First-principles data

Na2Li2HfO4 in C2/m was studied in DSH, where its calculated largest Eg near the Fermi energy equals 6.634 eV and its calculated ε(lowest unoccupied) − ε(highest occupied) equals 6.634 eV.
orthorhombic NiAlMoW5 in Pmm2 was studied in EAM (force field), where its average volume per atom equals 16 Å^3/atom.
orthorhombic Ni6PdCo5 in Cmmm was studied in PET-OMat-S (machine-learned potential) (remark: without LO-TO splitting), where its top zone-centre optical mode equals 267 cm^-1.
The (100) facet of tetragonal AlAgMg2S4 in I-42m (8.5 Å film) was studied in GGA-PBEsol, where its electron affinity (EA) equals 4.6 eV.
Within HISS, tetragonal SnPd4Ca2Si3 in P-4m2 is found to have a DOS near EF (about ±0.4 eV) of 0.358 states/eV per atom.
Pb5Se2Te3 in I4/mmm was studied in PET-OMat-S (machine-learned potential), where its average volume per atom equals 33 Å^3/atom.
The (101) facet of tetragonal Cd2RaP2 in I4/mmm (12.2 Å film) was studied in PET-MAD-S 1.6 (machine-learned potential), where its surface formation energy equals 0.7 J/m2.
Within HISS, orthorhombic caesium selenide in Fdd2 is found to have a calculated Eg^dir of 3.433 eV.
orthorhombic W4TaTi in Cmmm was studied in TM, where its DOS near EF (about ±0.2 eV) equals 0.701 states/eV per atom.
Sc2BiO2 in I4/mmm was studied in GGA-PBEsol, where its average volume per atom equals 17 Å^3/atom.
Within DFT-LDA, cubic PtMn3 in Pm-3m is found to have a DOS near EF (about ±0.4 eV) of 1.483 states/eV per atom, a spin polarization near EF of 1.85 % and a max. atomic spin moment ms of 0.135 μB. As measured, PtMn3 (Pm-3m) has an ordered moment of 3 μB (for Mn, give or take 0.3, at 77 K, by neutron diffraction, on a powder).
Within r2SCAN+rVV10, a neutral Cu vacancy defect (8-fold site) in hexagonal Cu5Mg in P6/mmm (36-atom cell, Cu-rich) is found to have a ΔEf of 1.0 eV.
Within r²SCAN, a Pb dopant on a Bi site (3-fold site) in rhombohedral Bi4As3 in R-3m (1 in 16) is found to have a substitution energy E_sub of -0.4 eV.
The (11-20) facet of trigonal Al3NbTi2 in P-3m1 (9.0 Å film) was studied in GGA-PBEsol, where its surface formation energy equals 1.8 J/m2.
Within LC-ωPBE, monoclinic Hg6SeTe5 in P2 is found to have a calculated largest Eg near the Fermi energy of 5.899 eV and a calculated ε(lowest unoccupied) − ε(highest occupied) of 5.899 eV.
The (001) facet of monoclinic VNaF4 in P2_1/c (3.7 Å film) was studied in HISS, where its calculated energy band gap equals 5.5 eV.
The (0001) facet of hexagonal cobalt metal in P6/mmm (8.8 Å film) was studied in PBEsol+DMFT, where its largest long-lived d-shell local moment in the paramagnetic state equals 1.140 μB, its largest instantaneous d-shell moment m_inst equals 1.709 μB and its quasiparticle mass renormalization equals 2.524.
Within GGA-PBEsol, monoclinic In2Al3NAs3Sb in Cm is found to have an enthalpy of mixing ΔH_mix from the Cm end members Al5NAs3Sb and In5NAs3Sb of 9.489 meV per atom.
I substituting for Te (site 2 of 4) in HfTiSe2Te2 in P3m1 (1 in 12) was studied in r2SCAN+D3(BJ), where its substitution energy E_sub equals -0.4 eV.
Within r2SCAN+SOC, tetragonal Cu4Si in I4/m is found to have a calculated energy band gap of 0.0 eV.
Within r²SCAN, orthorhombic Mo2W2NbTa2 in Amm2 is found to have a crystal density of 14.49 g/cm3, a mean nearest-neighbour distance of 2.725 Å, an a of 3.201 Å, a unit-cell parameter b of 4.597 Å, a c of 31.60 Å and a mean interatomic distance between tantalum and its 8 nearest neighbouring atoms of 2.809 Å.
hexagonal PtV3Zr2 in P6_3/mmc was studied in GGA-PBEsol, where its bulk modulus B0 equals 182 GPa.
Within PET-OMat-S (machine-learned potential), Ir3Se2Te4 in C2/m is found to have an average volume per atom of 23 Å^3/atom.
monoclinic PtI2Br in C2/c was studied in B1WC, where its calculated energy band gap equals 1.1 eV.
Within HSE, a Cd dopant on a Ca site in rhombohedral calcium hexafluoroplatinate(IV) in R-3 (1 in 4) is found to have a calculated largest Eg near the Fermi energy of 4.286 eV and a calculated ε(lowest unoccupied) − ε(highest occupied) of 4.286 eV.
Within r2SCAN-L, tetragonal InK2CsBr4 in I4/mmm is found to have a heat of formation of -1.7 eV/atom.
rhombohedral cobalt sesquiselenide in R-3c was studied in GGA-PBEsol, where its bulk modulus B0 equals 133 GPa.
The (11-20) facet of rhombohedral Pb3Mg2S3Se2 in R3m (6.0 Å film) was studied in TASK, where its ionisation energy equals 4.5 eV.
Within DFT-LDA, neutral antisite Ga on the S sublattice in rhombohedral Ga2SeS in R-3m (32-atom cell) (remark: doubtful: the moment doesn't fit the electron count, so bands are partly filled on this k-mesh) is found to have a net spin magnetic moment per cell of 0.545 μB and a max. atomic spin moment ms of 0.086 μB.
modified-fluorite ruthenium oxide was studied in GGA-PBEsol, where its DOS near EF (about ±0.4 eV) equals 0.536 states/eV per atom.
The (001) facet of orthorhombic Ag3Au4La2 in Fmmm (7.2 Å film) was studied in GGA-PBEsol, where its surface formation energy equals 1.0 J/m2.
Al substituting for Si in Zr5Si3 in P-31m (1 in 18) was studied in r²SCAN, where its DOS near EF (about ±0.4 eV) equals 0.483 states/eV per atom.